DFT results

Compound	Space group	System	Method	Remark	Computed smallest direct gap [eV]	measured
Pb2ScNbO6	P4/mmm, #123	-	PBE0	-	3.132	Pb2ScNbO6 (alloy, Pm-3m): band gap = 3.2 eV (optical absorption edge)
Na2MgSe2	Ibam, #72	uniaxial strain ε = +2.4% along [001]	PBE0	-	3.770	-
Cs2Tl2Br3Cl3	Fmm2, #42	uniaxial strain ε = -0.8% along [010]	r2SCAN	-	1.483	-
GaAl3As4	Cm, #8	sheared by +3% between the [001] and [010] axes	r2SCAN	-	1.376	unstrained Ga0.25Al0.75As (alloy, F-43m): smallest direct gap = 2.42 eV (300 K, Schottky barrier photoresponse)
InGa2Al3Sb6	Pm, #6	-	HSE06@PBE	-	1.116	-
HfGeSi2O8	Imm2, #44	+2% (001) biaxial strain, out-of-plane dimension fixed	HSE06@PBE	-	4.268	-
B1 ZnO	-	-	HSE03	-	3.319	ZnO (wurtzite, P63mc): band gap = 3.37 eV
W4S5Se3	Pm, #6	-	PBE+D3(BJ)	-	1.241	-
HgCd5Te6	Cm, #8	-	LDA	-	0.417	-
SnSe	Cmcm, #63	-	vdW-DF-C09	doubtful	0.601	SnSe (orthorhombic (GeS-type, Pnma)): smallest direct gap = 1.07 eV (single crystal, 20 K, photoreflectance)
NaZnF3	Pnma, #62	biaxially strained by +3% in the (001) plane	PBE	-	3.768	-
cubic diamond (C)	-	+4.5% strain along the [001] axis, no transverse cell relaxation	GW (G0W0@PBE)	-	6.859	unstrained C (diamond, Fd-3m): smallest direct gap = 7.5 eV (approximate)
Ca3P2	P-3m1, #164	-	PBEsol	-	1.654	-
ZnSe	P4/nmm	+3% biaxial strain in the (001) plane	GW (G0W0@LDA)	-	1.857	unstrained ZnSe (F-43m): band gap = 2.8 eV (0 K)
In4TeSeS2	-	ultrathin sheet, in-plane uniaxial ε = +1%, ⊥ shortest lattice translation	HSE06@PBE	-	2.034	-
GeSi3	P3m1, #156	+2% (10-10) biaxial strain, out-of-plane dimension fixed	GW (G0W0@PBE)	-	1.074	-
GeSi2	Cm, #8	-	HSE06@PBE	-	1.264	-
InGaSc2N4	P-42m	on the lattice of InGaAl2N4	HSE06	-	3.815	-
WMo3S8	Pmm2, #25	-	r2SCAN+D3(BJ)	-	1.659	-
KLaZr2O6	I-42m, #121	biaxially strained by +1.5% in the (100) plane	PBE	-	3.626	-
MgZnTe2	P3m1, #156	-	SCAN	-	1.703	-
8H-ZnS	-	biaxially strained by -1.5% in the (0001) plane	HSE06@PBE	-	3.443	unstrained ZnS (8H, P63mc): band gap = 3.83 eV
alpha-alane (AlH3)	-	under an applied pressure of 3 GPa	GW (G0W0@PBE)	-	4.888	AlH3 (R-3c) at ambient pressure: optical gap = 3.72 eV (powder, UV-vis diffuse reflectance absorption edge)
ZrSi4C5	P3m1, #156	-	PBEsol	-	0.879	-
Be3MgO4	Pm, #6	-	HSE06@PBE	-	7.415	-
Ge2Sc2S5	-	sheet	HSE06	-	1.503	-
ScBAlN3	P3m1, #156	-	PBE0	-	3.202	-
GaAl3N4	P-43m	+0.8% biaxial strain in the (001) plane	HSE06@PBE	-	4.576	Al0.75Ga0.25N (alloy, wurtzite, P63mc): band gap = 5.25 eV (film, 300 K, deep-UV photoluminescence)
PbZrO3	P4mm, #99	+1.5% (001) biaxial strain, out-of-plane dimension fixed	LDA	-	2.407	-
orthorhombic CsPbBr3	Pnma, #62	uniaxial strain ε = +1% along [100]	HSEsol	-	3.777	-
MgTa2O6	P42/mnm	+1.2% uniaxial strain along [001]	PBEsol	-	2.944	unstrained MgTa2O6 (P42/mnm): band gap = 4.28 eV (absorption edge in optical transmission)
HfZrO4	P-4m2	+3% uniaxial strain along [110]	MS2	-	4.437	-